wurtzite GeC, under biaxial strain of +2% in the (0001) plane, other dimensions fixed by GW (G0W0@PBE) -> calculated energy gap 2.88 eV
wurtzite MgSe in P63mc by DFT-LDA -> calculated energy gap 2.40 eV; vs experimental value: MgSe (zinc blende, F-43m): band gap 4.05 eV (300 K)
Si2GeSn in P-4m2, no. 115, biaxial ε_∥ = -1%, (001) plane by B3PW91 -> calculated energy gap 1.25 eV
monoclinic ZrO2, P = 12 GPa by HSE06@PBE -> calculated energy gap 6.16 eV; vs experimental value: ZrO2 (P21/c) at ambient pressure: band gap 5.5 eV